First-principles data

tetragonal Co2AlGe (P4/mmm) (on the lattice of Co2AlSi) was studied in PBEsol (remark: without LO-TO splitting), where its ω_max(Γ) equals 396 cm-1.
cubic Cs2KIrO6 (Fm-3m) was studied in MACE-MPA-0+D3(BJ) (machine-learned potential), where its lowest Γ-point phonon frequency excluding acoustic modes (imaginary reported as negative) equals 50.95 cm-1.
Experimentally, SnTe (rock salt, Fm-3m) at ambient pressure has a band gap of 0.18 eV. Within HISS+SOC, orthorhombic SnTe (Pnma) (at 1 GPa) is found to have a calculated VBM–CBM gap of 0.27 eV.
Within HISS, RhTeS2 (C2/m) (+0.8% biaxial strain in the (001) plane) is found to have a DOS within ~0.2 eV of EF of 0.242 states/eV per atom, an average band velocity magnitude at EF of 7.308 10⁵ m/s, a strain energy per atom of 1.682 meV per atom and an average of the two in-plane principal stresses (tension taken as positive) of 1.604 GPa.
Within r²SCAN, SrBi2ZrO6 (R3) (at 4 GPa) is found to have an atomic volume of 15.1 Å³/atom.
Within PBEsol, PbMgCd2TeSSe2 (P1) is found to have a transverse elastic wave velocity in the polycrystal of 1.391 km s⁻¹ and an elastic-constant Debye temperature TD of 151.2 K.
tetragonal MgZr2Rh (P4mm) was studied in HSE06, where its DOS within ~0.2 eV of EF equals 0.378 states/eV per atom, its average band velocity magnitude at EF equals 4.917 10⁵ m/s, its GH equals 56.60 GPa, its VRH-averaged elastic modulus E equals 142.4 GPa, its single-crystal elastic constant C11 equals 191.2 GPa and its single-crystal elastic constant C12 equals 61.85 GPa.
trigonal TaTiSi2C4 (P3m1) was studied in PBEsol+DMFT, where its largest persistent d-electron local moment in the paramagnet equals 0.034 Bohr magnetons, its max. instantaneous d moment equals 1.459 Bohr magnetons and its quasiparticle mass renormalisation equals 1.017.
Within PBEsol, ZnIn2S2Se2 (C2) is found to have an enthalpy of formation of -0.60 eV/atom.
hexagonal AlRh6Si4 (P-6m2) was studied in PBEsol, where its bulk elastic modulus equals 224 GPa.
Within r²SCAN+D4, tetragonal Al3P2As (I-4m2) (+1% biaxial strain in the (001) plane) is found to have a calculated VBM–CBM gap of 1.75 eV.
cubic ZrAgZn2 (Fm-3m) was studied in LDA, where its lowest Γ-point phonon frequency excluding acoustic modes (imaginary reported as negative) equals 147.4 cm-1.
Within r²SCAN, tetragonal RuGe2 (I4/mcm) is found to have an enthalpy of formation of -0.08 eV/atom.
Within PBEsol, weberite-type La3TaO7 (Cmcm) (-1% uniaxial strain along [100]) is found to have a strain energy per atom of 0.803 meV per atom and an axial stress under uniaxial loading (tensile positive) of -1.738 GPa.
Within PBEsol, monoclinic Ti2TaAl3 (P2/m) is found to have an atomic volume of 16.0 Å³/atom.
Within r²SCAN, monoclinic Na2In3Cl5 (C2/m) is found to have an enthalpy of formation of -1.38 eV/atom.